PBEsol run on ZrCu5P (P4/mmm) finished: volume = 14.0 Å³/atom
SevenNet-l3i5 (machine-learned potential) run on In2Hf2O7 (No. 12) finished: volume = 15.6 Å³/atom
PBEsol run on InGaAl3N5 (No. 160), -1.5% biaxial strain in the (0001) plane finished: volume = 11.3 Å³/atom
EAM (force field) run on Pd8NiPt (Cmmm) finished: volume = 14.4 Å³/atom
r2SCAN run on wurtzite CdTe (No. 186), +0.75% biaxial strain in the (11-20) plane finished: volume = 35.6 Å³/atom [observed: unstrained CdTe (F-43m): volume = 34.01 Å³/atom (diffraction)]
HSE06 run on LuAl2Si2 (No. 164), -1.6% biaxial strain in the (0001) plane finished: volume = 19.0 Å³/atom
vdW-DF2 run on BaSr2La3N3O3 (Cm) finished: volume = 20.1 Å³/atom
PBEsol run on Ca3Bi2 (No. 164) finished: volume = 33.8 Å³/atom
HISS run on ordered Cd0.75Zn0.25O (No. 215), +1% biaxial strain in the (110) plane finished: volume = 14.9 Å³/atom
r2SCAN run on Cu2GeTe3 (No. 44) finished: volume = 26.8 Å³/atom
r2SCAN run on B3N2As (I-4m2) finished: volume = 8.2 Å³/atom
HISS run on Al4AsO3 (I4/mmm) finished: volume = 13.4 Å³/atom
r2SCAN run on Hf2S (No. 194), -0.75% biaxial strain in the (0001) plane finished: volume = 19.2 Å³/atom
HSE12+SOC run on ScMoSnN (No. 164) finished: volume = 15.6 Å³/atom
HISS run on In2BNP2 (No. 8) finished: volume = 16.7 Å³/atom
PBEsol run on SrRu2GeAs (No. 107) (remark: doubtful: it relaxed to a cell whose proportions differ from the given one's by over 8%) finished: volume = 18.6 Å³/atom